Calculated properties

Compound & Symmetry & System & measured & Method & Result \\
\hline
Li$_{2}$ZnSi & F$\bar{4}$3m, No. 216 & - & - & PET-OMAD-S (machine-learned potential) & bulk modulus K 59 GPa \\
alpha-Ti & - & -1% axial strain in the [0001] direction & unstrained Ti (P63/mmc): band gap 0 eV (a metal, no gap) & LDA & calculated band gap 0.0 eV \\